[PBE+D3(BJ)] Se [P3₁21]: hole mass (harmonic mean over directions) = 0.234 m_e [observed: hole mass 1.4 m_e (trigonal, density-of-states)]
[LAK] MgCoO₂ [R3̄m]: largest spin moment on one atom = 2.681 μB
[PBEsol] bct In: elastic constant C44 = 7.79 GPa [observed: C44 6.52 GPa (tetragonal, single crystal)]
[PBEsol] Co3Ni [P-6m2]: formation energy = 0.00 eV/atom
[PBEsol] TiCrC₂ [P4/mmm] (remark: doubtful): formation energy = -0.37 eV/atom
[r²SCAN+rVV10] rock-salt LiBr [Fm3̄m]: volume = 20.1 Å³/atom [observed: volume 20.81 Å³/atom (diffraction)]
[PBE] In₃GaSe₃S, nanosheet, ε_biax = -2.4% in plane (remark: doubtful): electron affinity = 3.80 eV
[PBE] La₂BiAl₃S₉ [Cmmm], under an applied pressure of 6 GPa: density of states within about 0.4 eV of the Fermi level = 0.109 states/eV per atom
[Stillinger-Weber (force field)] Cd₂SSe [P3m1], (0001)-plane biaxial strain: -4.5% (remark: without LO-TO splitting): highest zone-center phonon = 382 cm-1
[PBE+D3(BJ)-ATM] Ag₃NbSe₄ [P4̄3m]: formation energy = -0.31 eV/atom
[HSE06] WS₂ [P6₃/mmc], uniaxial [11̄00] strain of +3%: calculated smallest direct gap = 2.137 eV [observed: WS2 (P63/mmc): smallest direct gap 1.97 eV (roughly, as the A exciton's energy, at an unstated temperature, by spectroscopic ellipsometry, on exfoliated multilayer flakes)]
[SevenNet-l3i5 (machine-learned potential)] Y₃ScO₆ [R3]: volume = 14.1 Å³/atom
[PBE] NaTl-type NaIn: volume = 26.0 Å³/atom [observed: volume 24.63 Å³/atom (diffraction)]
[PBEsol] Ga4Al4P7As [P3m1], -0.5% uniaxial strain along [0001]: volume = 20.5 Å³/atom
[PBE+D3(BJ)] kesterite Cu2ZnSnSe4 [I-4], +2.4% biaxial strain in the (001) plane: energy relative to the unstrained cell = 6.049 meV/atom, mean in-plane stress, positive in tension = 1.542 GPa
[WC] InAuO [Cmme], (001)-plane biaxial strain: -2.25%: density of states within about 0.2 eV of the Fermi level = 0.084 states/eV per atom